Simulation summary

PET-OMat-S (machine-learned potential) run on Al3In (I4/mmm), +2% biaxial strain in the (001) plane, other dimensions held (remark: without LO-TO splitting) finished: highest-frequency Γ mode without LO–TO splitting = 219 cm⁻¹
MACE-MPA-0 (machine-learned potential) run on diamond cubic silicon (remark: without LO-TO splitting) finished: highest-frequency Γ mode without LO–TO splitting = 424 cm⁻¹; vs experimental value: highest zone-centre phonon = 520 cm⁻¹ (Raman scattering)
MACE-MPA-0+D3(BJ) (machine-learned potential) run on InGaPSb (P3m1), +2.4% biaxial strain in the (0001) plane (remark: without LO-TO splitting) finished: highest-frequency Γ mode without LO–TO splitting = 320 cm⁻¹
DFT-PBE run on rock salt yttrium nitride, uniaxially strained by -0.8% along [110] (remark: without LO-TO splitting) finished: highest-frequency Γ mode without LO–TO splitting = 186 cm⁻¹
DFT-r2SCAN run on cubic lanthanum oxide, (111) biaxial strain, ε = +2.4% (remark: without LO-TO splitting) finished: highest-frequency Γ mode without LO–TO splitting = 508 cm⁻¹; vs experimental value: unstrained La2O3 (P-3m1): highest zone-centre phonon = 408 cm⁻¹ (single crystal, Raman spectroscopy)
GFN1-xTB (tight binding) run on zinc-blende GaP (F-43m), +1% biaxial strain in the (110) plane (remark: without LO-TO splitting) finished: highest-frequency Γ mode without LO–TO splitting = 298 cm⁻¹; vs experimental value: unstrained GaP (F-43m): highest zone-centre phonon = 364.8 cm⁻¹ (far-infrared ellipsometry)
MACE-MPA-0 (machine-learned potential) run on tetragonal NiMn2Zn (P4/mmm, #123) (remark: without LO-TO splitting) finished: highest-frequency Γ mode without LO–TO splitting = 273 cm⁻¹
DFT (LDA) run on trigonal ordered InP0.5Sb0.5 (P3m1, #156) (remark: without LO-TO splitting) finished: highest-frequency Γ mode without LO–TO splitting = 302 cm⁻¹
GFN1-xTB (tight binding) run on tetragonal ordered Sn0.25Si0.25Ge0.5 (P-4m2, #115), uniaxially strained by -1% along [100] (remark: without LO-TO splitting) finished: highest-frequency Γ mode without LO–TO splitting = 340 cm⁻¹
PET-OMat-S (machine-learned potential) run on orthorhombic Hf2NbCN2 (Imm2, #44) (remark: without LO-TO splitting) finished: highest-frequency Γ mode without LO–TO splitting = 623 cm⁻¹
DFT-r2SCAN run on trigonal CdHgZnS3 (P3m1, #156), (0001) biaxial strain, ε = +2% (remark: without LO-TO splitting) finished: highest-frequency Γ mode without LO–TO splitting = 319 cm⁻¹
DFT (LDA) run on alpha-Sn (Fd-3m), -0.75% biaxial strain in the (001) plane (remark: without LO-TO splitting) finished: highest-frequency Γ mode without LO–TO splitting = 195 cm⁻¹; vs experimental value: Sn (diamond cubic (alpha-Sn), Fd-3m): highest zone-centre phonon = 198 cm⁻¹ (film, 300 K, Raman spectroscopy)
DFT-PBEsol run on rock-salt SnP (Fm-3m), -1.5% uniaxial strain along [001] (remark: without LO-TO splitting) finished: highest-frequency Γ mode without LO–TO splitting = 179 cm⁻¹
DFT-PBEsol run on Bi2Te2Se, 2D form, +1% equibiaxial in-plane strain (remark: without LO-TO splitting) finished: highest-frequency Γ mode without LO–TO splitting = 156 cm⁻¹
DFT-PBE run on tetragonal KNa2AgO2 (I4mm, #107) (remark: without LO-TO splitting) finished: highest-frequency Γ mode without LO–TO splitting = 501 cm⁻¹
DFT-PBEsol run on orthorhombic Ga3As2Sb (Imm2, #44) (remark: without LO-TO splitting) finished: highest-frequency Γ mode without LO–TO splitting = 265 cm⁻¹
SCAN run on orthorhombic LiC (Immm, #71), (001) biaxial strain, ε = +4.5% (remark: without LO-TO splitting) finished: highest-frequency Γ mode without LO–TO splitting = 1910 cm⁻¹; vs experimental value: unstrained LiC (Immm): highest zone-centre phonon = 1872 cm⁻¹ (powder, Raman at room temperature)
DFT-PBEsol run on orthorhombic TiNbS4 (Cmmm, #65) (remark: without LO-TO splitting) finished: highest-frequency Γ mode without LO–TO splitting = 418 cm⁻¹
GFN1-xTB (tight binding) run on PbGe7 (Pmm2) (remark: without LO-TO splitting) finished: highest-frequency Γ mode without LO–TO splitting = 223 cm⁻¹
PET-OMAD-S (machine-learned potential) run on cubic KNbH3 (Pm-3m, #221) (remark: without LO-TO splitting) finished: highest-frequency Γ mode without LO–TO splitting = 1358 cm⁻¹
DFT-r2SCAN run on B2 MgAu (Pm-3m) (remark: without LO-TO splitting) finished: highest-frequency Γ mode without LO–TO splitting = 201 cm⁻¹
DFT-PBE run on cubic ordered ZnHf0.5Zr0.5O3 (Fm-3m, #225) (remark: without LO-TO splitting) finished: highest-frequency Γ mode without LO–TO splitting = 886 cm⁻¹
PBE+D3(BJ) run on hexagonal NaGaS2 (P-6m2, #187) (remark: without LO-TO splitting) finished: highest-frequency Γ mode without LO–TO splitting = 327 cm⁻¹
optB88-vdW run on tetragonal Co2NiSi6 (I4/mmm, #139) (remark: without LO-TO splitting) finished: highest-frequency Γ mode without LO–TO splitting = 389 cm⁻¹
DFT-PBE run on A15 Ti3Ir, uniaxially strained by -0.8% along [111] (remark: without LO-TO splitting) finished: highest-frequency Γ mode without LO–TO splitting = 319 cm⁻¹
non-SCC DFTB (tight binding) run on alpha-quartz silica, (0001) biaxial strain, ε = -2% (remark: without LO-TO splitting) finished: highest-frequency Γ mode without LO–TO splitting = 1170 cm⁻¹; vs experimental value: unstrained SiO2 (P3221): highest zone-centre phonon = 1157 cm⁻¹ (1.5 K, infrared reflectivity fit)
MACE-MPA-0 (machine-learned potential) run on rhombohedral ordered Mg0.5Zn0.5Se (R3m, #160) (remark: without LO-TO splitting) finished: highest-frequency Γ mode without LO–TO splitting = 277 cm⁻¹
SevenNet-l3i5 (machine-learned potential) run on monoclinic NiAu2AgSn4 (P2/m, #10) (remark: without LO-TO splitting) finished: highest-frequency Γ mode without LO–TO splitting = 177 cm⁻¹
rigid-ion Morse (force field) run on rock salt zinc oxide (Fm-3m, #225), (001) biaxial strain, ε = -1% (remark: without LO-TO splitting) finished: highest-frequency Γ mode without LO–TO splitting = 371 cm⁻¹; vs experimental value: unstrained ZnO (P63mc): highest zone-centre phonon = 551.7 cm⁻¹ (single crystal, 10 K, inelastic neutron scattering)
EAM (force field) run on tetragonal Zr2PdNi (P4/mmm, #123) (remark: doubtful: it relaxed to a cell whose proportions differ from the given one's by over 8%; without LO-TO splitting) finished: highest-frequency Γ mode without LO–TO splitting = 220 cm⁻¹
DFT (LDA) run on B2 RuAl (Pm-3m) (remark: without LO-TO splitting) finished: highest-frequency Γ mode without LO–TO splitting = 325 cm⁻¹
DFT-r2SCAN run on hexagonal tin antimonide (P6/mmm, #191) (remark: without LO-TO splitting) finished: highest-frequency Γ mode without LO–TO splitting = 126 cm⁻¹